Computed values

Task: estimate the r²SCAN result for TiMg (space group P4/nmm).
Answer: theoretical bandgap energy 0.00 eV

Q: What does HISS+SOC give for SnZnSe2 (space group P6_3mc)?
A: The theoretical E_g (direct) is 1.780 eV.

Task: estimate the r2SCAN+SOC result for rhombohedral perovskite lanthanum aluminum oxide.
Answer: theoretical E_g (direct) 4.402 eV
Measurements on it find a band gap of 5.6 eV (single crystal, optical measurement).

Q: What does HSE06 give for WPdPt (space group Cmcm)?
A: The frequency of the lowest Γ-point optical mode (negative values denote imaginary frequencies) is 83.95 1/cm.

Task: estimate the HISS+SOC result for HgCd2Zn3Te6 (space group P3m1).
Answer: incompressibility 47 GPa

Q: What does PBEsol give for ordered Na1.5Li0.5Se (space group P-4m2)?
A: The V/N is 24.0 Å³ per atom.

Task: estimate the LDA result for Pt5Al (space group P4/mmm) (remark: without LO-TO splitting).
Answer: highest Γ-point phonon frequency 357 1/cm

Q: What does optB88-vdW give for ordered Zn0.25Cd0.75S0.25Se0.5Te0.25 (space group Cm)?
A: The conduction-band effective mass is 0.07 m0.

Task: estimate the r2SCAN-L result for Na2CdSiSe4 (space group I-4).
Answer: conduction-band effective mass 0.27 m0

Q: What does r²SCAN give for SiC3O8 (space group C2)?
A: The V/N is 8.6 Å³ per atom.

Q: What does r²SCAN give for NbWMo3 (space group Cmcm)?
A: The average distance between Nb and its 8 nearest neighbours is 2.763 Å.

Q: What does BEEF-vdW give for NbWS4 (space group P2/m)?
A: The V/N is 20.3 Å³ per atom.

Q: What does PBEsol give for β-Nb2C (space group P-31m)?
A: The V/N is 13.7 Å³ per atom.

Q: What does TASK give for SrBePH (space group P3m1)?
A: The direction-averaged hole mass m_h (harmonic mean) is 1.010 m0.

Q: What does r²SCAN give for CoCu8 (space group I4/mmm)?
A: The frequency of the lowest Γ-point optical mode (negative values denote imaginary frequencies) is 143.4 1/cm.

Q: What does LDA give for CaCoOS (space group Cmc21)?
A: The largest local magnetic moment (spin contribution) is 1.887 Bohr magnetons.
When CaCoOS (P63mc) is measured, the ordered moment is 2.72 μB (for Co, 8 K, neutron powder diffraction).

Task: estimate the HSE06 result for Cs2SnHgBr6 (space group R-3) (+3.6% biaxial strain in the (0001) plane).
Answer: lattice constant a 8.408 Å, unit-cell edge length c 18.92 Å, density 4.579 g/cm3, mean nearest-neighbour (NN) spacing 3.077 Å, distance from cesium to the closest atom in its first coordination shell 3.899 Å and longest Cs–X distance (X = first-shell neighbor) 4.510 Å

Q: What does MACE-MPA-0 (machine-learned potential) give for ScTaO4 (scandium orthotantalate) (space group I-4m2) (remark: without LO-TO splitting)?
A: The highest Γ-point phonon frequency is 643 1/cm.

Task: estimate the r2SCAN+rVV10 result for SrPbCl2I2 (space group P-1).
Answer: incompressibility 22 GPa

Q: What does MS1 give for VMoSi2 (space group Pmm2)?
A: The enthalpy of formation is -0.16 eV/atom.

Task: estimate the PBEsol result for Mg3NiSc4 (space group Im-3m) (remark: doubtful: the cell and its end members may not have kept one structure).
Answer: MgSc–NiSc mixing energy (Pm-3m endmembers as reference) 104.8 meV/atom

Task: estimate the PET-OMat-S (machine-learned potential) result for MgCdSnS3 (space group P3m1) (+1% biaxial strain in the (11-20) plane, other dimensions held).
Answer: E_strained − E_unstrained 1.864 meV/atom and average in-plane stress (tensile positive) 1.405 GPa

Task: estimate the LDA result for MgNi2In (space group P4/mmm) (remark: doubtful: it includes the strain energy of another functional's geometry).
Answer: structural energy difference relative to the Fm-3m form 22.38 meV/atom

Q: What does N12-SX give for HfSi (hafnium monosilicide) (space group Cmcm)?
A: The electronic density of states near the Fermi level (within about 0.2 eV) is 0.188 states/eV per atom and the mean Fermi velocity ⟨v_F⟩ is 6.535 10⁵ m/s.